[DFT (r2SCAN)] LaCu4Al (#65): G-modulus = 44 GPa, tensile modulus = 115 GPa
[r2SCAN+rVV10] Cd3In2S6 (#146): G-modulus = 15 GPa, tensile modulus = 39 GPa
[r2SCAN+rVV10] monoclinic gallium(II) telluride (#12): G-modulus = 15 GPa, tensile modulus = 37 GPa
[DFT (r2SCAN)] BaAu4Al4 (#87): G-modulus = 39 GPa, tensile modulus = 102 GPa
[DFT (r2SCAN)] CaRh2B2 (#70): G-modulus = 58 GPa, tensile modulus = 155 GPa
[r2SCAN+rVV10] BeGeP2 (#122): G-modulus = 71 GPa, tensile modulus = 170 GPa
[DFT (r2SCAN)] strontium diazenide (SrN2) (#139): G-modulus = 38 GPa, tensile modulus = 98 GPa
[DFT (r2SCAN)] CaVO2 (#166): G-modulus = 97 GPa, tensile modulus = 241 GPa
[DFT (PBEsol)] V2AlB6 (#191): G-modulus = 208 GPa, tensile modulus = 496 GPa
[r2SCAN+rVV10] Rh2InGe (#14): G-modulus = 47 GPa, tensile modulus = 126 GPa
[r2SCAN+rVV10] YTeBr (#59): G-modulus = 11 GPa, tensile modulus = 29 GPa
[r2SCAN+rVV10] TlSn2Te3 (#164): G-modulus = 14 GPa, tensile modulus = 39 GPa
[r2SCAN+rVV10] orthorhombic CaTiO3 (Pnma): G-modulus = 114 GPa, tensile modulus = 287 GPa; vs expt.: shear modulus = 106 GPa (ultrasonic interferometry)
[DFT (r2SCAN)] PZT 50/50 (Pb2ZrTiO6) (#146): G-modulus = 31 GPa, tensile modulus = 84 GPa; vs expt.: PbZr0.5Ti0.5O3 (alloy): shear modulus = 30 GPa (ceramic, sample possibly porous)
[r2SCAN+U] NiTeO4 (P21/c): G-modulus = 93 GPa, tensile modulus = 235 GPa
[r2SCAN+rVV10] La3TeS2 (#164): G-modulus = 37 GPa, tensile modulus = 95 GPa
[r2SCAN+rVV10] chalcopyrite zinc germanium arsenide: G-modulus = 44 GPa, tensile modulus = 110 GPa
[r2SCAN+rVV10] Ca2ZnAsN (#11): G-modulus = 43 GPa, tensile modulus = 106 GPa
[r2SCAN+rVV10] RbLaCdTe3 (#63): G-modulus = 10 GPa, tensile modulus = 25 GPa
[DFT (r2SCAN)] AgBi3O6 (#10): G-modulus = 33 GPa, tensile modulus = 87 GPa
[r2SCAN+rVV10] SrAgTeF (#129): G-modulus = 25 GPa, tensile modulus = 64 GPa
[r2SCAN+rVV10] Cs4Re6S13 (#15): G-modulus = 13 GPa, tensile modulus = 36 GPa
[DFT (r2SCAN)] Fe2Rh5Ge (#123): G-modulus = 82 GPa, tensile modulus = 221 GPa
[r2SCAN+D4] zirconium silicon telluride (ZrSiTe) (#129): G-modulus = 41 GPa, tensile modulus = 95 GPa
[r2SCAN+rVV10] Ba2SnBi2 (Immm): G-modulus = 19 GPa, tensile modulus = 48 GPa
[r2SCAN+rVV10] AgTe5 (#2): G-modulus = 17 GPa, tensile modulus = 45 GPa
[DFT (r2SCAN)] barium manganese arsenide (BaMn2As2) (#139): G-modulus = 30 GPa, tensile modulus = 74 GPa
[r2SCAN+rVV10] Si2TeS (#6): G-modulus = 20 GPa, tensile modulus = 47 GPa
[DFT (r2SCAN)] CsAg3Te3 (C2/m): G-modulus = 6 GPa, tensile modulus = 17 GPa
[DFT (r2SCAN)] Tb6Ni2Hg (#71): G-modulus = 23 GPa, tensile modulus = 61 GPa
[DFT (r2SCAN)] Fe8Pt (I4/mmm): G-modulus = 72 GPa, tensile modulus = 192 GPa
[DFT (r2SCAN)] ZrTi2Sb (#131): G-modulus = 41 GPa, tensile modulus = 110 GPa